Simulation summary

| Compound | Space group | System | Theory | Remark | Result | measured |
|---|---|---|---|---|---|---|
| Ta6Sn2As | #189 | - | DFT-PBEsol | - | density of states N(E) averaged over approximately E_F ± 0.2 eV 0.819 states/eV per atom; isotropic shear modulus μ (Hill approximation) 67.29 GPa; E_VRH 180.0 GPa; C11 278.6 GPa; C12 160.2 GPa; C13 129.6 GPa | - |
| Ti6CoPd | I4/mmm | - | hybrid DFT (HSE06) | - | density of states N(E) averaged over approximately E_F ± 0.2 eV 0.834 states/eV per atom; isotropic shear modulus μ (Hill approximation) 62.93 GPa; E_VRH 164.7 GPa; C11 234.2 GPa; C12 99.81 GPa; C13 119.4 GPa | - |
| β-elemental tin | #141 | - | MS0 | - | density of states N(E) averaged over approximately E_F ± 0.2 eV 0.450 states/eV per atom; ⟨v_F⟩ 13.32 10⁵ m/s; E − E(diamond structure) 12.04 meV per atom | - |
| Ca2MgNi4Al3 | P-4m2 | +1.6% uniaxial strain along [001], other dimensions held | DFT (r2SCAN) | doubtful | density of states N(E) averaged over approximately E_F ± 0.2 eV 0.576 states/eV per atom | - |
| VNi7Ge2 | #139 | 6 GPa | DFT-PBEsol | - | density of states N(E) averaged over approximately E_F ± 0.2 eV 0.431 states/eV per atom | - |
| Ni2AuAl | #216 | - | MS2 | - | density of states N(E) averaged over approximately E_F ± 0.2 eV 0.622 states/eV per atom; ⟨v_F⟩ 5.181 10⁵ m/s | - |
| FeCoNi3 | #160 | - | BEEF-vdW | - | density of states N(E) averaged over approximately E_F ± 0.2 eV 1.033 states/eV per atom; DOS spin polarization near E_F -70.00 %; largest local spin magnetic moment μ_spin 2.532 Bohr magnetons | - |
| Bi2GeN | #194 | lattice fixed to that of Sc2GeN | SCAN | - | density of states N(E) averaged over approximately E_F ± 0.2 eV 0.398 states/eV per atom | - |
| NiFe | #131 | input structure in space group P42/mmc | WC | - | density of states N(E) averaged over approximately E_F ± 0.2 eV 0.738 states/eV per atom; DOS spin polarization near E_F -51.59 %; largest local spin magnetic moment μ_spin 2.666 Bohr magnetons | NiFe (alloy, Fm-3m): ordered moment 2.6 μB (for Fe, neutron diffuse scattering) |
| Ti2HfVN4 | #160 | biaxial ε_∥ = +1.5%, (0001) plane | DFT-PBEsol | - | density of states N(E) averaged over approximately E_F ± 0.2 eV 0.498 states/eV per atom; E_strained − E_unstrained 6.709 meV per atom; mean in-plane normal stress in the tension-positive convention 7.561 GPa | - |
| LaYNi4Si4 | #65 | - | DFT-PBEsol | - | density of states N(E) averaged over approximately E_F ± 0.2 eV 0.697 states/eV per atom; isotropic shear modulus μ (Hill approximation) 68.41 GPa; E_VRH 176.5 GPa; VRH Poisson's ratio 0.290; longitudinal wave velocity of the polycrystalline aggregate 6.074 km/s; v_t (polycrystal) 3.302 km/s | - |
| Ir2ZnGa | #225 | - | vdW-DF-cx | - | density of states N(E) averaged over approximately E_F ± 0.2 eV 0.243 states/eV per atom; ⟨v_F⟩ 9.642 10⁵ m/s; isotropic shear modulus μ (Hill approximation) 107.8 GPa; E_VRH 280.3 GPa; C11 348.6 GPa; C12 176.7 GPa | - |
| Sc6O | P-31m | -2.4% biaxial strain in the (0001) plane | MS1 | - | density of states N(E) averaged over approximately E_F ± 0.2 eV 1.438 states/eV per atom; E_strained − E_unstrained 13.71 meV per atom; mean in-plane normal stress in the tension-positive convention -3.789 GPa | - |
| Hf7Ru | #139 | - | LDA (VWN) | - | density of states N(E) averaged over approximately E_F ± 0.2 eV 1.358 states/eV per atom | - |
| Ca5PdAg4 | #123 | uniaxial [100] strain of +1%, laterally clamped | rev-vdW-DF2 | - | density of states N(E) averaged over approximately E_F ± 0.2 eV 0.600 states/eV per atom | - |
| CrTe2 (chromium ditelluride) | #58 | biaxial ε_∥ = +0.5%, (001) plane | OFR2 | not the ground state | density of states N(E) averaged over approximately E_F ± 0.2 eV 0.508 states/eV per atom; largest local spin magnetic moment μ_spin 2.572 Bohr magnetons | - |